Task: estimate the r2SCAN meta-GGA result for LiCaCd [Cmcm].
Answer: volume 25 Å^3/atom

Task: estimate the r2SCAN meta-GGA result for NbP3 [Pnma].
Answer: volume 16 Å^3/atom

Task: estimate the r²SCAN+rVV10 result for Y2O2IBr [P4mm].
Answer: volume 22 Å^3/atom

Task: estimate the r2SCAN meta-GGA result for ZnTiMoO6 [R3].
Answer: volume 12 Å^3/atom

Task: estimate the GGA-PBEsol result for NiZn [Pmma].
Answer: volume 11 Å^3/atom
Experimentally, NiZn (Pm-3m) has a volume of 12.30 Å³/atom (diffraction).

Q: What does r2SCAN meta-GGA give for Pr6O8Se [P-31m]?
A: The volume is 18 Å^3/atom.

Q: What does r²SCAN+U give for MgNiTi2O6 [R3]?
A: The volume is 10 Å^3/atom.

Task: estimate the r2SCAN meta-GGA result for Y14Al19B6 [P-3m1].
Answer: volume 19 Å^3/atom